First-principles data

Calculations on ordered CsBa₁.₅Sr₁.₅ (R3m) (-1% uniaxial strain along [0001]) with PBE yield a density of states within about 0.2 eV of the Fermi level of 1.670 states/eV per atom, an energy relative to the unstrained cell of 0.466 meV/atom and a uniaxial stress, positive in tension of -0.170 GPa.
With r2SCAN+rVV10, we obtain for Ni3Sn2Bi2 (Cm) (+2% uniaxial strain along [100]) a density of states within about 0.2 eV of the Fermi level of 0.417 states/eV per atom.
Calculations on CoNiSi₄ (R3̄m) (+1% biaxial strain in the (0001) plane) with SCAN yield a density of states within about 0.2 eV of the Fermi level of 0.172 states/eV per atom.
Calculations on NbN (P63mc) with WC yield a density of states within about 0.2 eV of the Fermi level of 0.294 states/eV per atom and a mean Fermi velocity of 3.240 10⁵ m/s.
With PBEsol, we obtain for tetrataenite (FeNi) (-1% biaxial strain in the (001) plane) a density of states within about 0.2 eV of the Fermi level of 0.629 states/eV per atom, a mean Fermi velocity of 4.604 10⁵ m/s, a spin polarisation near the Fermi level of -26.74 %, a largest spin moment on one atom of 2.510 μB and a mean in-plane stress, positive in tension of -2.707 GPa. As measured, unstrained FeNi (alloy, Fm-3m) has an ordered moment of 2.6 μB (for Fe, neutron diffuse scattering).
With r2SCAN, we obtain for PbHg₃Se₂Te₂ (R3m) a density of states within about 0.2 eV of the Fermi level of 0.342 states/eV per atom.
Calculations on AuAg₂In₂ (Aea2) (at 8 GPa) with LDA (remark: doubtful) yield a density of states within about 0.2 eV of the Fermi level of 0.368 states/eV per atom.
Calculations on ordered Ge₀.₅Si₁.₅C₃ (Cm) with optB88-vdW yield a density of states within about 0.2 eV of the Fermi level of 0.090 states/eV per atom.
Calculations on IrPd₂Au₃ (C2/m) (-2.4% biaxial strain in the (100) plane, other dimensions held) with PBEsol yield a density of states within about 0.2 eV of the Fermi level of 0.867 states/eV per atom, an energy relative to the unstrained cell of 29.57 meV/atom and a mean in-plane stress, positive in tension of -13.23 GPa.
Calculations on Cu3SbSe4 (I-42m) with r2SCAN yield a density of states within about 0.2 eV of the Fermi level of 0.253 states/eV per atom.
Calculations on RuNi₃Ge₃Si (Pm) (+2.4% biaxial strain in the (001) plane) with r2SCAN+rVV10 yield a density of states within about 0.2 eV of the Fermi level of 0.284 states/eV per atom.
With TPSS, we obtain for Ga₂SbCl (P6̄m2) a density of states within about 0.2 eV of the Fermi level of 0.240 states/eV per atom.
With WC, we obtain for mercurous oxide (Pn3̄m) a density of states within about 0.2 eV of the Fermi level of 0.223 states/eV per atom.
Calculations on tin(II) telluride (P6₃/mmc) with rev-vdW-DF2 yield a density of states within about 0.2 eV of the Fermi level of 0.156 states/eV per atom, a mean Fermi velocity of 5.981 10⁵ m/s and an energy relative to the Cmcm structure of 22.34 meV/atom.
With PBEsol, we obtain for In₂GaSb₃ (P3m1) (remark: doubtful) a density of states within about 0.2 eV of the Fermi level of 0.030 states/eV per atom.
With PBE, we obtain for PtCuAl2 (P4/mmm) a density of states within about 0.2 eV of the Fermi level of 0.297 states/eV per atom and a mean Fermi velocity of 7.808 10⁵ m/s.
Calculations on CrTaSe₄ (Cmmm) with PBE yield a density of states within about 0.2 eV of the Fermi level of 0.417 states/eV per atom, a spin polarisation near the Fermi level of 55.83 % and a largest spin moment on one atom of 2.563 μB.
Calculations on CdNiPCl (I4̄m2) with LDA yield a density of states within about 0.2 eV of the Fermi level of 0.640 states/eV per atom.
With PBEsol, we obtain for SnCd2ZnO4 (P3m1) a density of states within about 0.2 eV of the Fermi level of 0.095 states/eV per atom.
Calculations on an isolated sheet of ordered TiTe₁.₅S₀.₅ with PBE yield a density of states within about 0.2 eV of the Fermi level of 0.632 states/eV per atom.
Calculations on SnPt2Se6 (P-3m1) with r2SCAN yield a density of states within about 0.2 eV of the Fermi level of 0.132 states/eV per atom.
With PBEsol+SOC, we obtain for an isolated sheet of ZrSeTe a density of states within about 0.2 eV of the Fermi level of 0.278 states/eV per atom.
With PBEsol, we obtain for tetragonal perovskite SRO (I4/mcm) a density of states within about 0.2 eV of the Fermi level of 0.547 states/eV per atom, a spin polarisation near the Fermi level of -18.74 % and an energy relative to the Pnma structure of -5.73 meV/atom.
With PBEsol, we obtain for Li4Na2HgPb (P4/mmm) (+0.8% biaxial strain in the (001) plane) a density of states within about 0.2 eV of the Fermi level of 0.419 states/eV per atom, an energy relative to the unstrained cell of 0.219 meV/atom and a mean in-plane stress, positive in tension of 0.324 GPa.